Within GGA-PBEsol, H2CdO2 in Cm ((001) plane strained biaxially by +3%, remaining dimensions unchanged) is found to have a static dielectric constant κ of 8.9.
Within GGA-PBEsol, SrYAgSSe2 in Cmcm is found to have a static dielectric constant κ of 17.2.
MgZrIrIn in F-43m (uniaxial strain ∥ [110]: -1.5%) was studied in r²SCAN, where its static dielectric constant κ equals 35.1.
ordered CaAl0.75Ga0.25AsO in P1 was studied in r²SCAN, where its static dielectric constant κ equals 12.3.
Within GGA-PBEsol, ordered In0.4Al0.6P in I-4m2 is found to have a static dielectric constant κ of 11.7.
Within GGA-PBEsol, MgAgCl3 in R-3 is found to have a static dielectric constant κ of 9.1.
NaGaH4 in Cmcm was studied in GAM, where its static dielectric constant κ equals 7.1.
BaYCuS3 in Cmcm was studied in r²SCAN, where its static dielectric constant κ equals 14.1.
LuSbO4 in C2/m was studied in GGA-PBEsol, where its static dielectric constant κ equals 10.2.
Ca2ZnO2Br2 in C2/m was studied in GGA-PBEsol, where its static dielectric constant κ equals 14.6.
InGaO3 in Pcca was studied in r2SCAN+D3(BJ)-ATM, where its static dielectric constant κ equals 23.9.
Within GGA-PBEsol, ordered Cs1.25K0.75S0.5Se0.5 in Cm is found to have a static dielectric constant κ of 7.1.
Within GGA-PBEsol, BNbO4 in F-43m (+1% isotropic strain within the (001) plane) is found to have a static dielectric constant κ of 5.6.
spinel ZnGa2O4 in Fd-3m (uniaxial strain ∥ [111]: -1%) was studied in GGA-PBEsol, where its static dielectric constant κ equals 11.1. When unstrained ZnGa2O4 (Fd-3m) is measured, the static permittivity is 11.3 (single crystal, capacitance).
Bi2SeO6 in Ccce was studied in GGA-PBEsol, where its static dielectric constant κ equals 36.4.
ZnHfO3 in R-3 was studied in GGA-PBEsol, where its static dielectric constant κ equals 20.9.
RbBrF2 in R-3m ((0001) plane strained biaxially by -2.25%, remaining dimensions unchanged) was studied in r²SCAN, where its static dielectric constant κ equals 4.9.
Within r²SCAN, Na2BeGeSe3S in P1 (+1.5% isotropic strain within the (001) plane) is found to have a static dielectric constant κ of 9.5.
Within GGA-PBEsol, KZn2AlS4 in I-42m is found to have a static dielectric constant κ of 9.4.
Mg2Zn3Se3Te2 in Cm was studied in r²SCAN, where its static dielectric constant κ equals 8.8.
Within GGA-PBEsol, KAlSe2 in C2 is found to have a static dielectric constant κ of 8.3.
Within r²SCAN, CsSrCO3F in P-6m2 is found to have a static dielectric constant κ of 6.6.
CsBrF2 in R-3m ((0001) plane strained biaxially by +1.5%, remaining dimensions unchanged) was studied in r²SCAN, where its static dielectric constant κ equals 7.1.
Fr2LuAgBr6 in Fm-3m was studied in GGA-PBEsol, where its static dielectric constant κ equals 10.5.
Within r²SCAN, PbGe2Te3 in Cm (remark: doubtful) is found to have a static dielectric constant κ of 46.1.
CaMg2S3 in Immm was studied in r²SCAN, where its static dielectric constant κ equals 17.7.
CuGaSiSe4 in I-4 was studied in r²SCAN, where its static dielectric constant κ equals 9.8.
Within r²SCAN, Ba4H4At3Br in I4mm is found to have a static dielectric constant κ of 9.7.
Cs5F4Br in C2/m was studied in GGA-PBEsol, where its static dielectric constant κ equals 9.1.
HfSi5C6 in R3 ((0001) plane strained biaxially by +3%, remaining dimensions unchanged) was studied in GGA-PBEsol, where its static dielectric constant κ equals 15.2.
Within GGA-PBEsol, K2AuAs in Cmcm (remark: doubtful) is found to have a static dielectric constant κ of 13.2.
NaIn2I3 in Immm was studied in DFT-LDA, where its static dielectric constant κ equals 16.7.